Simulation summary

Formula	Symmetry	Case	Theory	Remark	Result	lab value
MgCoNi3O8	R-3m	-1.5% biaxial strain in the (11-20) plane	PET-OMAD-S (machine-learned potential)	-	cell volume per atom 9.8 Å³/atom	-
Lu₂SSe₂	No. 5	-	PBEsol+D3(BJ)	doubtful: it includes the strain energy of another functional's geometry	energy relative to the Immm ordering 2.994 meV/atom	-
Rh₂V₃	No. 15	-	r2SCAN+rVV10	-	ΔEf -0.24 eV atom⁻¹	-
PbSrF₆	No. 148	on the lattice of BaPbF6	DSH	-	computed energy gap 7.75 eV	-
Sn₃NbS₂Se₆	No. 10	-1.5% uniaxial strain along [001]	HSE06	-	computed energy gap 0.00 eV	-
Cu₂AgIr₃	No. 156	+1% biaxial strain in the (10-10) plane	PBEsol	-	DOS near EF (about ±0.2 eV) 0.830 states/eV per atom; strain energy per atom 3.347 meV/atom; mean biaxial stress (tension positive) 4.054 GPa	-
YNiSb	F-43m	-	PBEsol	-	electron effective mass 0.76 m0	-
Cr₂TiS₆	No. 12	-1.5% uniaxial strain along [010]	rVV10	-	DOS near EF (about ±0.2 eV) 0.467 states/eV per atom; spin polarization near the Fermi level 68.91 %; largest local spin magnetic moment μ_spin 2.248 μ_B; strain energy per atom 1.431 meV/atom; uniaxial stress (tension positive) -1.612 GPa	-
Mg₂Cd₃SSe₄	No. 160	-	MACE-MPA-0 (machine-learned potential)	-	single-crystal elastic constant C44 12.89 GPa; VRH Poisson's ratio 0.347; polycrystalline longitudinal elastic wave velocity vl 3.858 km s⁻¹; aggregate shear-wave velocity VS 1.865 km s⁻¹; θD from the mean sound velocity 205.2 K	-
Zn₆NbMn	No. 123	-	LDA	doubtful: it includes the strain energy of another functional's geometry	ΔEf -0.05 eV atom⁻¹	-
Te	No. 148	at 1.5 GPa	HSE06+D3	-	cell volume per atom 32.4 Å³/atom	Te (P3121) at ambient pressure: volume = 33.99 Å³/atom (diffraction)
Co₂Ta	No. 227	-	AM05	-	magnetization M 0.19 μB per atom	-
Zn₅Au₂Pd	No. 139	at 12 GPa	r²SCAN	-	dilatation ΔV/V -7.151 %	-
VNbB₂	No. 2	-	PET-OMat-S (machine-learned potential)	-	ΔEf -0.73 eV atom⁻¹	-
Ni₅PtFeMn	No. 38	-	r²SCAN	-	bulk modulus K 202 GPa	-
CaHfN2	P4/nmm	-	r2SCANh	-	computed Eg (direct) 2.902 eV; median ħω of optical transitions 7.073 eV	-
Ni₂IrTiGe₂	No. 99	-	WC	doubtful: it includes the strain energy of another functional's geometry	ΔEf -0.40 eV atom⁻¹	-
ordered Mg₀.₅Zn₀.₅O	No. 33	-	PBEsol	-	ΔEf -2.11 eV atom⁻¹	-
TaAu5	P4/mmm	+1.5% uniaxial strain along [100]	PET-OMat-S (machine-learned potential)	-	cell volume per atom 17.9 Å³/atom	-
Ca₂GeSe₄	No. 11	-	r²SCAN	-	ΔEf -1.38 eV atom⁻¹	-
Ba₄Ge₃O₁₀	No. 139	-	PBEsol	-	electron effective mass 0.26 m0	-
BeTe	F-43m	-1.2% uniaxial strain along [110]	GAM	-	hole effective mass (harmonic mean over directions) 0.293 m0; strain energy per atom 1.108 meV/atom; uniaxial stress (tension positive) -1.199 GPa	-
HfK₂PoO₆	No. 225	-	PBEsol	-	ΔEf -2.00 eV atom⁻¹	-
Os₂Lu₂O₇ pyrochlore	-	-	LDA	doubtful: it includes the strain energy of another functional's geometry	ΔEf -2.40 eV atom⁻¹	-